Calculated properties

* HfTiSi2C4 [P3m1, trigonal], biaxially strained by -3% in the (0001) plane: vdW-DF-cx E_strain 27.58 meV atom⁻¹, average of the two in-plane principal stresses (tension taken as positive) -12.46 GPa
* CoCu5Sn6 [P-3m1], +1% uniaxial strain along [1-100]: PET-OMat-S (machine-learned potential) volume 19.0 Å³/atom
* γ′-AlNi3 [Pm-3m]: GGA-PBEsol volume 10.9 Å³/atom
* ilmenite-type MnGeO3 [R-3, rhombohedral]: HSE03 computed smallest valence-to-conduction band gap at the same k-point 3.365 eV, largest single-site spin moment (m_max) 4.553 Bohr magnetons; vs experiment: ordered moment = 4.6 μB (for Mn, 4.2 K, time-of-flight neutron powder diffraction)
* MgZnO2 [Cm], -1.2% uniaxial strain along [010]: GGA-PBEsol (remark: doubtful) hole conductivity effective mass (directional harmonic mean) 0.843 m_0
* CoPt2Ni [Cm], -0.5% uniaxial strain along [100]: PET-OMat-S (machine-learned potential) E_strain 0.251 meV atom⁻¹, applied uniaxial stress (σ > 0 for tension) -1.212 GPa
* perovskite-type GdRh3B, strained +1.5% in shear between [110] and [001]: r2SCAN meta-GGA computed band-gap energy 0.00 eV; vs experiment: unstrained GdRh3B (Pm-3m): band gap = 0 eV (metallic, no gap)
* alpha-MoTe2, biaxially strained by -1% in the (0001) plane: DFT-LDA (remark: without LO-TO splitting) ω_max(Γ) 294 cm⁻¹; vs experiment: unstrained MoTe2 (P63/mmc): highest zone-centre phonon = 290 cm⁻¹ (micro-Raman)